Calculated properties

Task: estimate the HSE03 result for TiSiC2(11-20) surface (P3m1, trigonal) (film thickness 8.1 Å).
Answer: computed band-gap energy 1.56 eV

Task: estimate the PBEsol result for an Al atom occupying a Si lattice site (site 4 of 5) in TaSi5C6 (P3m1, trigonal) (on 1 of 20 sublattice sites).
Answer: substitution energy E_sub 0.90 eV

Task: estimate the LDA result for Ti3Mo3Al2C4 (P3m1, trigonal).
Answer: density of states within about 0.4 eV of the Fermi energy 0.435 states/eV per atom

Q: What does revPBE give for MgLaAuAl (F-43m, cubic)?
A: The density of states within about 0.2 eV of the Fermi energy is 0.437 states/eV per atom, the Fermi velocity averaged over the Fermi surface is 6.694 10⁵ m/s, the GH is 17.69 GPa, the Young's modulus E in the Hill approximation is 48.12 GPa, the elastic tensor component C11 is 74.41 GPa and the elastic tensor component C12 is 48.72 GPa.

Task: estimate the PBEsol result for a neutral Si vacancy (next to 2 C) in Si4CGe3 (Amm2) (32-atom cell).
Answer: density of states within about 0.4 eV of the Fermi energy 0.242 states/eV per atom

Q: What does PET-MAD-S 1.6 (machine-learned potential) give for a neutral vacant Te site in ZrTe2 (zirconium ditelluride) (P-3m1, trigonal) (in-plane strain: -0.75% biaxial, plane: (0001), cell size: 27 atoms, μ_Zr at the Zr-rich limit) (remark: doubtful: it includes the strain energy of another functional's geometry)?
A: The ΔEf is 0.71 eV.

Q: What does PBE give for NbP (niobium phosphide) (Imm2, orthorhombic) (-3% biaxial strain in the (100) plane)?
A: The a is 3.242 angstrom, the unit-cell parameter b is 3.442 angstrom and the unit-cell parameter c is 11.09 angstrom.

Task: estimate the PBE result for CoMnP (Pnma).
Answer: mean atomic volume 11.3 Å3/atom
In experiments on CoMnP (Pnma), the volume is 11.68 Å³/atom (diffraction).